Simulation summary

Q: What does HSE06 hybrid DFT give for W$_3$VSi$_2$C$_6$ in P3m1 (at 10 GPa)?
A: The computed band gap is 0.00 eV.

Task: estimate the PBEsol+SOC result for intermetallic ZrCu$_2$Zn in Fm$\bar{3}$m.
Answer: computed band gap 0.00 eV

Q: What does HSE06 hybrid DFT give for SnBi$_2$Se$_2$Te$_2$ in R3m (+0.8% biaxial strain in the (0001) plane) (remark: doubtful: the k-points may have missed a band edge, or a crossing of bands)?
A: The computed band gap is 0.20 eV.

Q: What does DSH give for 3R-tungsten(IV) sulfide (+2.4% uniaxial strain along [1-100])?
A: The computed band gap is 1.57 eV.
In experiments on unstrained WS2 (3R, R3m), the optical gap is 2.07 eV.

Task: estimate the r2SCAN meta-GGA result for KGaPH in P3m1.
Answer: computed band gap 2.33 eV

Task: estimate the HSE06 hybrid DFT result for CoPt2Si6 in P-3m1.
Answer: computed band gap 0.00 eV

Q: What does HSE06@PBE give for CuAu-ordered Ga$_{0.5}$Al$_{0.5}$As (at 1 GPa)?
A: The computed band gap is 1.83 eV.

Task: estimate the DD-PBE0 result for ordered Si$_{0.5}$Sn$_{0.5}$ in P6$_3$mc.
Answer: computed band gap 0.74 eV

Q: What does TASK give for GaAl$_2$N$_3$ (gallium aluminum nitride) in P3m1 (-2% uniaxial strain along [0001])?
A: The computed band gap is 4.38 eV.
Experiment gives GaAl2N3 (alloy, P63mc) a band gap of 4.87 eV (film, optical transmittance and reflectance).

Q: What does HSEsol give for HfInSeS in R3m?
A: The computed band gap is 0.00 eV.

Q: What does PBE0-1/3 give for ordered Hg$_{0.75}$Zn$_{0.25}$Te in Pm (-1.2% uniaxial strain along [100])?
A: The computed band gap is 1.58 eV.

Q: What does HSE06 hybrid DFT give for cubic magnesium dioxide (-4.5% biaxial strain in the (001) plane)?
A: The computed band gap is 6.59 eV.
Experimentally, MgO2 (Pa-3) has an optical gap of 4.41 eV (nanostructure, UV-Vis absorption).

Task: estimate the DD-PBE0 result for SnPbTi$_2$O$_6$ (tin lead titanium oxide) in I4mm.
Answer: computed band gap 2.17 eV

Q: What does r2SCAN0 give for LiZnPSe$_4$ in I$\bar{4}$?
A: The computed band gap is 3.58 eV.

Q: What does DFT (PBEsol) give for Cd3ZnS2Se2 in P3m1?
A: The computed band gap is 0.72 eV.

Q: What does r2SCAN meta-GGA give for Rb2ZrBr6 in Fm-3m?
A: The computed band gap is 3.09 eV.

Task: estimate the DFT-LDA result for In$_2$Ga$_2$BAs$_5$ in I$\bar{4}$m2 (+4.5% uniaxial strain along [110], other dimensions held).
Answer: computed band gap 0.00 eV

Task: estimate the GW (G0W0 from PBEsol) result for Ca$_6$S$_5$Se in C2/m (-3% uniaxial strain along [100], other dimensions held).
Answer: computed band gap 3.72 eV

Task: estimate the HISS result for intermetallic Zr$_2$ZnAl$_3$ in R$\bar{3}$m.
Answer: computed band gap 0.00 eV

Q: What does r2SCAN meta-GGA give for TaCrC (tantalum chromium carbide) in P3m1 (+1.5% biaxial strain in the (11-20) plane, other dimensions held)?
A: The computed band gap is 0.00 eV.

Q: What does r2SCANh give for ordered In$_{0.75}$Ga$_{0.25}$Sb in Amm2?
A: The computed band gap is 0.29 eV.

Task: estimate the HSE06+D3(BJ) result for ZrPt$_3$S$_4$Se$_4$ in P3m1.
Answer: computed band gap 0.76 eV

Q: What does mTASK give for AuInS2 in R-3m (-1% uniaxial strain along [0001])?
A: The computed band gap is 2.09 eV.

Q: What does r2SCAN meta-GGA give for Mg$_2$B$_3$ (magnesium boride) in C2/m?
A: The computed band gap is 0.00 eV.

Q: What does DFT (PBEsol) give for intermetallic NbNi$_3$ in Pmmn (+2% uniaxial strain along [010], other dimensions held)?
A: The computed band gap is 0.00 eV.

Q: What does HSE06 hybrid DFT give for CrVO4-type indium orthovanadate (-1.5% biaxial strain in the (100) plane)?
A: The computed band gap is 4.70 eV.

Q: What does MS-B86bl give for Hf$_2$InN (hafnium indium nitride) in P6$_3$/mmc (+3% biaxial strain in the (11-20) plane)?
A: The computed band gap is 0.00 eV.

Task: estimate the rMGGAC result for SrLa$_2$S$_2$F$_4$ in I4/mmm (-0.5% biaxial strain in the (001) plane).
Answer: computed band gap 2.41 eV

Q: What does HSEsol give for Ga$_2$AlN$_2$P in P3m1 (+1% biaxial strain in the (11-20) plane)?
A: The computed band gap is 0.00 eV.

Task: estimate the r2SCAN+SOC result for intermetallic SrCa$_2$Zn$_2$Ga$_2$ in R$\bar{3}$m.
Answer: computed band gap 0.00 eV

Task: estimate the r2SCAN+rVV10+SOC result for CdSn$_2$As$_2$ (cadmium tin arsenide) in R$\bar{3}$m.
Answer: computed band gap 0.00 eV

Task: estimate the HSE06+D3 result for cadmium(II) selenide in P3$_2$21 (remark: doubtful).
Answer: computed band gap 0.89 eV
In experiments on CdSe (phase not stated), the band gap is 1.67 eV (300 K, direct; zincblende and wurtzite not distinguished).